{"formula": "La2ZrTiGe2", "sg": "P-4m2", "xc": "MACE-MPA-0 (machine-learned potential)", "C44 [GPa]": 22.72, "highest Γ-point phonon frequency of the simulation cell [1/cm]": 185.8, "Poisson's ratio (Voigt–Reuss–Hill average)": 0.286, "speed of sound (longitudinal, polycrystalline) [km/s]": 3.829, "vt (polycrystal) [km/s]": 2.098, "θD from elastic constants [K]": 240.5}
{"formula": "trigonal CdAgNaSeS", "sg": "P3m1", "case": "(1+1) SL", "xc": "PET-OMAD-S (machine-learned potential)", "C44 [GPa]": 10.06, "highest Γ-point phonon frequency of the simulation cell [1/cm]": 205.3, "Poisson's ratio (Voigt–Reuss–Hill average)": 0.340, "speed of sound (longitudinal, polycrystalline) [km/s]": 3.200, "vt (polycrystal) [km/s]": 1.577, "θD from elastic constants [K]": 187.4}
{"formula": "trigonal CVMo", "sg": "P-3m1", "case": "(2+2) SL", "xc": "PET-MAD-S 1.6 (machine-learned potential)", "C44 [GPa]": 66.59, "Poisson's ratio (Voigt–Reuss–Hill average)": 0.300, "speed of sound (longitudinal, polycrystalline) [km/s]": 7.051, "vt (polycrystal) [km/s]": 3.768, "θD from elastic constants [K]": 553.0}
{"formula": "AlB2-type TaB2", "sg": "P6/mmm", "xc": "PET-OMAD-S (machine-learned potential)", "C44 [GPa]": 222.2, "Poisson's ratio (Voigt–Reuss–Hill average)": 0.223, "speed of sound (longitudinal, polycrystalline) [km/s]": 6.414, "vt (polycrystal) [km/s]": 3.829, "θD from elastic constants [K]": 605.8, "lab value": "Debye temperature 545 K"}
{"formula": "tetragonal Pt4Fe2WMo", "sg": "P4/mmm", "case": "(1+1) SL", "xc": "EAM (force field)", "C44 [GPa]": 70.55, "Poisson's ratio (Voigt–Reuss–Hill average)": 0.385, "speed of sound (longitudinal, polycrystalline) [km/s]": 3.979, "vt (polycrystal) [km/s]": 1.722, "θD from elastic constants [K]": 237.7}
{"formula": "trigonal Ag2LuYTe4", "sg": "P-3m1", "case": "(1+1) SL", "xc": "PET-OMat-S (machine-learned potential)", "C44 [GPa]": 11.71, "Poisson's ratio (Voigt–Reuss–Hill average)": 0.354, "speed of sound (longitudinal, polycrystalline) [km/s]": 3.014, "vt (polycrystal) [km/s]": 1.433, "θD from elastic constants [K]": 157.0}
{"formula": "hexagonal ordered Cu5Al0.5In0.5", "sg": "P-62m", "case": "(1+1) SL", "xc": "MACE-MPA-0 (machine-learned potential)", "C44 [GPa]": 38.72, "Poisson's ratio (Voigt–Reuss–Hill average)": 0.356, "speed of sound (longitudinal, polycrystalline) [km/s]": 4.592, "vt (polycrystal) [km/s]": 2.174, "θD from elastic constants [K]": 310.2}
{"formula": "hexagonal IrGe", "sg": "P63/mmc", "xc": "PET-MAD-S 1.6 (machine-learned potential)", "C44 [GPa]": 127.6, "highest Γ-point phonon frequency of the simulation cell [1/cm]": 243.0, "Poisson's ratio (Voigt–Reuss–Hill average)": 0.305, "speed of sound (longitudinal, polycrystalline) [km/s]": 4.766, "vt (polycrystal) [km/s]": 2.524, "θD from elastic constants [K]": 332.2, "lab value": "IrGe (orthorhombic MnP-type, Pnma): Debye temperature 158 K (ceramic, calorimetric, low-temperature specific heat fit below 6 K)"}
{"formula": "NiAs-type BaO", "xc": "rigid-ion Morse (force field)", "C44 [GPa]": 34.29, "Poisson's ratio (Voigt–Reuss–Hill average)": 0.294, "speed of sound (longitudinal, polycrystalline) [km/s]": 3.878, "vt (polycrystal) [km/s]": 2.096, "θD from elastic constants [K]": 252.9, "lab value": "BaO (rock salt, Fm-3m): Poisson's ratio 0.282 (280 K, adiabatic, Hill average of single-crystal constants, ultrasonic pulse), longitudinal speed of sound 4.523 km/s (298 K, adiabatic, Hill average of single-crystal constants, ultrasonic pulse), transverse speed of sound 2.436 km/s (single crystal, 298 K, Hill average from single-crystal constants, ultrasonic pulse), Debye temperature 296.4 K (280 K, from elastic constants, Hill average of single-crystal constants)"}
{"formula": "tetragonal MnRb2Br2Cl2", "sg": "I4/mmm", "case": "(1+1) SL", "xc": "PET-OMat-S (machine-learned potential)", "remark": "not the ground state", "C44 [GPa]": 4.55, "highest Γ-point phonon frequency of the simulation cell [1/cm]": 185.3, "Poisson's ratio (Voigt–Reuss–Hill average)": 0.306, "speed of sound (longitudinal, polycrystalline) [km/s]": 2.870, "vt (polycrystal) [km/s]": 1.518, "θD from elastic constants [K]": 158.5}
{"formula": "tetragonal AgAu4Nb", "sg": "P4/mmm", "xc": "PET-MAD-S 1.6 (machine-learned potential)", "C44 [GPa]": 39.30, "Poisson's ratio (Voigt–Reuss–Hill average)": 0.376, "speed of sound (longitudinal, polycrystalline) [km/s]": 3.353, "vt (polycrystal) [km/s]": 1.495, "θD from elastic constants [K]": 192.5}
{"formula": "tetragonal SnCdCuAgS4", "sg": "I-4", "xc": "MACE-MPA-0 (machine-learned potential)", "C44 [GPa]": 25.37, "highest Γ-point phonon frequency of the simulation cell [1/cm]": 296.8, "Poisson's ratio (Voigt–Reuss–Hill average)": 0.354, "speed of sound (longitudinal, polycrystalline) [km/s]": 4.011, "vt (polycrystal) [km/s]": 1.909, "θD from elastic constants [K]": 223.2}